First-principles data

We ran hybrid DFT (HSE06) on the (11-20) surface of MgCrF6 (space group P312) (9.6 Å film) and found that its max. atomic spin moment m_s is 1.798 Bohr magnetons.

We ran hybrid DFT (HSE06) on a sheet of rhombohedral CrCl3 (space group R-3) (1 layer) and found that its max. atomic spin moment m_s is 3.005 Bohr magnetons.

When the (001) surface of DyAlO3 (space group Pnma) (10.3 Å film) is calculated with hybrid DFT (HSE06), the max. atomic spin moment m_s is 4.915 Bohr magnetons.

We ran GAM on A-gadolinia and found that its max. atomic spin moment m_s is 6.749 Bohr magnetons.

When a neutral thallium vacancy defect (14-fold site) in FeTl3Cl5 (space group #69) (36-atom host supercell) is calculated with hybrid DFT (HSE06) (remark: doubtful: the cells may be in different spin or electronic states, so their differences needn't come from the stated change), the max. atomic spin moment m_s is 3.653 Bohr magnetons.

We ran mBEEF on CrBaS2 (space group #129) and found that its max. atomic spin moment m_s is 3.593 Bohr magnetons.

When oxygen-site chlorine (next to 1 Co, 1 Cu and 2 Ni) in NiCoCuO4 (space group #74) (on 1 of 16 sublattice sites) is calculated with r2SCAN+rVV10 (remark: doubtful: the cells may be in different spin or electronic states, so their differences needn't come from the stated change), the max. atomic spin moment m_s is 1.210 Bohr magnetons.

We ran DFT (LDA) on ThCr2Si2-type LaCo2P2 (space group I4/mmm) (remark: doubtful: the smearing may have much effect on the result) and found that its max. atomic spin moment m_s is 0.000 Bohr magnetons. Experimentally, it has an ordered moment of 0.44 μB (tetragonal ThCr2Si2-type, for Co, neutron powder diffraction).

When a neutral nickel-on-tantalum antisite in Ni7Ta (space group #225) (32-atom host supercell) is calculated with DFT (r2SCAN), the max. atomic spin moment m_s is 0.958 Bohr magnetons.

When the (110) surface of MgVO3 (space group Cmcm) (9.3 Å film) is calculated with hybrid DFT (HSE06), the max. atomic spin moment m_s is 0.782 Bohr magnetons.

When niobium-site iridium in m-lanthanum niobate (on 1 of 4 sublattice sites) is calculated with DFT (r2SCAN) (remark: doubtful: the result may have an error that comes from the set-up or the analysis), the max. atomic spin moment m_s is 0.925 Bohr magnetons.

When FeRbO6I (space group #149) is calculated with r2SCAN+rVV10, the max. atomic spin moment m_s is 1.730 Bohr magnetons.

When VCsAsPS7 (space group #1) is calculated with DFT (r2SCAN), the max. atomic spin moment m_s is 1.834 Bohr magnetons and the enthalpy of mixing ΔH_mix from the C2 end members CsVP2S7 and CsVAs2S7 is -1.366 meV/atom.

We ran DFT (r2SCAN) on double perovskite TbNaCs2Cl6 and found that its max. atomic spin moment m_s is 5.930 Bohr magnetons.

We ran r2SCAN+rVV10 on a 2D sheet of MnCa2I6 (space group #148) (2 ML) and found that its max. atomic spin moment m_s is 4.654 Bohr magnetons.

When TaCr3Ag2S8 (space group #166) is calculated with HISS, the max. atomic spin moment m_s is 2.975 Bohr magnetons.